* PbTeO₃ (lead tellurite) (P2₁/c): PBEsol V/N 17 Å³ per atom [measured: PbTeO3 (C2/c): volume 17.79 Å³/atom (diffraction)]
* Mn2Zn2N (P4/mmm): PBEsol theoretical density 6.946 g/cm³, mean NN distance 2.086 Å, length of lattice vector a 4.128 Å, cell length c 3.572 Å, mean distance between the zinc site and the 2 closest atoms 2.064 Å
* full-Heusler Co₂FeGe: r2SCAN bulk modulus B 211 GPa
* MnFe₈Ni₃ (Pmmm), under an applied pressure of 10 GPa: HSE03 calculated band gap 0.0 eV
* Ag₂GeSSe₂ (Cmc2₁), -1.2% (001) biaxial strain: HSE06 calculated band gap 1.1 eV
* CoPtPdNi5 (P4/mmm): PET-OMat-S (machine-learned potential) formation energy from the elements 0.0 eV atom⁻¹
* Ti₂TaMoCu₂ (P4mm): PBEsol length of lattice vector a 3.151 Å, cell length c 8.846 Å, theoretical density 9.450 g/cm³, mean NN distance 2.633 Å
* BeZn₃Se₄ (P4̄3m): GLLB-SC mh* (harmonic average over directions) 0.347 m₀
* V₈Au (I4/mmm), uniaxial strain ε = +2% along [001]: MACE-MPA-0 (machine-learned potential) V/N 14 Å³ per atom
* CdZnSeTe (R3m): HSE06 calculated lowest direct band-gap energy E_dir 0.839 eV
* CuHgTlTe3 (Cm): LDA V/N 31 Å³ per atom
* BaAu₂VSe₄ (I222), without spin polarization: r2SCAN calculated band gap 0.0 eV